[PBE0] Bi2AuCuS4 [#6], (001) plane strained biaxially by +1.5% (remark: doubtful: the step to a band edge, which was taken from another method's bands, may not hold here): theoretical minimum direct energy gap = 1.488 eV
[PET-OMat-S (machine-learned potential)] LiScZn2O4 [#123]: maximum phonon frequency at Γ (simulation cell) = 626.2 cm⁻¹
[SevenNet-0 (machine-learned potential)] BaSrHfTiO6 [P4/nmm]: lowest q = 0 optical phonon frequency ν_opt (minus sign if imaginary) = -251.0 cm⁻¹
[PBE+U] NaNiSi2O6 [#21]: formation energy per atom = -2.4 eV/atom
[HSE06@PBE] BaHfN2 [#160], (0001) plane strained biaxially by -2.4%: theoretical minimum direct energy gap = 3.206 eV [observed: unstrained BaHfN2 (P4/nmm): smallest direct gap 2.18 eV (298 K, diffuse reflectance)]
[MACE-MPA-0 (machine-learned potential)] ordered Ga0.75Al0.25As [#38], [100], [010] shear strain component = +4.5% (remark: without LO-TO splitting): maximum zone-center phonon frequency (no LO-TO splitting) = 332 cm⁻¹
[DFT (PBE)] CeMg2Si2-type BaPd2As2: V/N = 23 Å3/atom
[DFT (r2SCAN)] Ga4As2N3Sb3 [#8]: formation energy per atom = 0.1 eV/atom